DFT results

Ba3Sc(CO3)F7 (Cmcm) / strained cells' levels (r2SCAN, without spin-orbit coupling) / hole deformation potential Ξh: 2.7 eV
ZrOTe (P4/nmm) / r2SCAN meta-GGA / crystallographic density Dx: 6.28 g/cm³ / signed distance to the hull of all other phases (positive above): 35 meV/atom / energy of cohesion: 5.97 eV per atom
(131)-oriented PtSrO3 surface (Cmcm) / r2SCAN meta-GGA (remark: may be polar) / surface energy: 1.48 J m⁻²
SnY2Te (R-3m) / the Boltzmann equation for a metal (r2SCAN, scaled by Ziman's formula, with PBEsol's spin-orbit correction) / electrical resistivity due to phonon scattering at 77 K in the Ziman approximation, using r2SCAN with any correction for spin-orbit interaction: 6.01 micro-ohm cm
beta-VNaO3 (Pnma) / a photodiode's simulation (drift-diffusion, with HSE06's gap and AMSET on r2SCAN's bands) / bandwidth-efficiency product (BEP): 0.00 GHz / quantum efficiency under 266 nm illumination: 0.00 %
(111)-oriented Cu2YSi2 surface (P4/nmm) / r2SCAN meta-GGA / surface energy: 1.38 J m⁻²
ScTi2N3 (Immm) / r2SCAN meta-GGA / phonon-limited resistivity at 300 K along the most conductive direction (r2SCAN, with any spin-orbit correction): 16.70 micro-ohm cm
Al3Sr3Ge2SbO14 (P321) / r2SCAN meta-GGA / calculated Eg (direct): 4.44 eV
Sn2Nb3Ti3 (R32), without spin polarization / r2SCAN meta-GGA / K0: 143 GPa
Co5Mg2B4 (Fmmm) / PBEsol, at 300 K with vibrations / PBEsol volume at 300 K including vibrational effects: 10.21 A^3/atom
Ga2SiTe (I-42d), temperature: 900, bands: hse06, doping: 19 / r2SCAN's bands fitted to HSE06's (with spin-orbit coupling) / Eg used (HSE06+SOC, < 0 for band overlap): 1.24 eV
Al3Sr3N5 (P-1) / r2SCAN meta-GGA / formation energy from the elements: -1.30 eV per atom
V4SiC2 (Cmcm) / r2SCAN meta-GGA / K0: 242 GPa
Al7BN8 (Cm) / r2SCAN meta-GGA / highest zone-centre vibrational wavenumber excluding the longitudinal-optical (LO) shift: 823 1/cm / dominant Raman peak position (700–1400 cm⁻¹ window): 713 1/cm / Raman scattering efficiency of the strongest peak in the 700–1400 cm⁻¹ range: 31.7 10⁻⁹ per cm and steradian / integrated intensity of the strongest Raman peak between 700 and 1400 cm⁻¹ relative to the whole spectrum: 12 % / Raman efficiency summed over all non-longitudinal modes between 700 and 1400 cm⁻¹: 108.5 10⁻⁹ per cm and steradian
(100)-oriented Hf4MgN5 surface (I4/m) / r2SCAN meta-GGA / surface energy: 2.04 J m⁻²
Hf3AlC2 MAX phase (P63/mmc) / r2SCAN, harmonic / maximum phonon frequency (r2SCAN): 666 1/cm / lowest cell-doubling phonon frequency (r2SCAN, negative if imaginary): 28 1/cm / ω_upper/ω_lower of the lowest phonon gap (r2SCAN, 1 for no gap): 1.453
SnAgTe2 (P4/mmm) / r2SCAN+rVV10 / crystallographic density Dx: 7.26 g/cm³ / signed distance to the hull of all other phases (positive above): 68 meV/atom / energy of cohesion: 3.05 eV per atom / D(EF): 0.52 per eV per atom
GaNi2Er6 (Immm) / r2SCAN, from the optical spectrum / intraband plasma energy ħω_p: 1.81 eV
HfSc2N (P63/mmc), start: r²SCAN / G0W0 from r2SCAN / G0W0 quasiparticle lifetime of electrons 2 eV above the Fermi level: 3.4 fs / G0W0 electron inelastic scattering length at 2 eV: 1.3 nm / τh at 2 eV (G₀W₀): 1.4 fs / hot-hole inelastic mean free path λh at 2 eV from one-shot GW: 0.63 nm / G0W0 electron inelastic scattering length at 5 eV: 0.3 nm
ThK2S3 (C2/m) / r2SCAN+rVV10 / atomic volume: 28.6 A^3/atom
cubic KClO4 (F-43m) / a learned potential, harmonic, on a structure that the potential relaxed and DFT didn't / lowest zone-center optical phonon frequency (MLIP, imaginary shown as negative): -94 1/cm / ML-potential frequency of the top Gamma-point phonon excluding the LO shift: 1122 1/cm / MLIP-predicted frequency of the softest cell-doubling mode (negative for an unstable mode): -94 1/cm / frequency of the most unstable phonon mode with a machine-learned interatomic potential (negative, or 0 if all modes are stable): -94 1/cm / maximum phonon frequency (machine-learning potential): 1186 1/cm
InMgF5 (C2/c) / an optimally tuned hybrid (PBE-based, with a spin-orbit correction) / calculated optimally tuned hybrid-functional separation between the lowest direct gap and the fundamental gap: 0.00 eV
H6O2TiF6 (P41212) / HSE06 hybrid DFT / calculated bandgap energy: 7.12 eV
(012)-oriented AlCa2PN4 surface (Pmmn) / r2SCAN meta-GGA / surface energy: 1.21 J m⁻²
Ni4TiP2 (P42/mnm), compare: elements / DFT-LDA / volume in the local-density approximation: 11.09 A^3/atom / LDA formation energy: -0.811 eV per atom / largest magnetic moment on any atom from DFT-LDA: 0.00 μ_B
Cu2SrO2 (I41/amd) / an optimally tuned hybrid (PBE-based) / optimally tuned short-range exact-exchange fraction: 27.8 % / Wannier spread Ω of the orbital used for tuning: 0.90 Å²
Ti2CeO6 (C2/c) / r2SCAN+rVV10 / formation energy from the elements: -3.47 eV per atom; vs measured: Ti2CeO6 (C2/m): formation enthalpy = -2949 kJ/mol (298 K, oxide melt drop solution calorimetry)
MoBi2O6 (Cmce) / r2SCAN meta-GGA / 1/α at 30.4 nm (TDDFT): 13.8 nm / 1/α at 58.4 nm (TDDFT): 9.5 nm / reflectivity at 30.4 nm (TDDFT): 0.77 % / reflectivity at 58.4 nm (TDDFT): 8.2 %
SnIn2O5 (Cmcm) / r2SCANh, of the electrons alone, at long wavelengths / birefringence magnitude: 0.049 / n: 1.917
(010)-oriented SnK2Te2 surface (Cmc21) / r2SCAN+rVV10 / surface energy: 0.24 J m⁻²
GaLi2BS4 (I-4) / HSE06 hybrid DFT / calculated bandgap energy: 3.98 eV
Cd2MgSe3 (Imm2), temperature: 300, mass of: Se, mass: 32.1 / Boltzmann equation in r2SCAN+rVV10, with Se's mass set to 32.1 / r2SCAN Boltzmann-transport lattice thermal conductivity κ_lat at 300 K, averaged over x, y and z, with the mass of one element artificially changed: 6.37 W m⁻¹ K⁻¹ / phonon thermal conductivity κph in the highest-κ direction at 300 K, from the Boltzmann equation with r2SCAN and a modified mass for one element: 7.64 W m⁻¹ K⁻¹ / smallest principal component of the lattice thermal conductivity tensor at 300 K from the Boltzmann transport equation with r²SCAN and a modified mass for one element: 5.13 W m⁻¹ K⁻¹ / ratio of κph along the most conductive direction to that along the least conductive at 300 K with one element assigned a different mass (Boltzmann transport, r²SCAN meta-GGA): 1.49 / isotopically pure average lattice thermal conductivity at 300 K (r2SCAN, BTE, one element's mass changed): 6.54 W m⁻¹ K⁻¹ / mean fractional linewidth ⟨Γ/ω⟩ at T = 300 K from the phonon BTE (r2SCAN, one element assigned a different mass): 1.31 %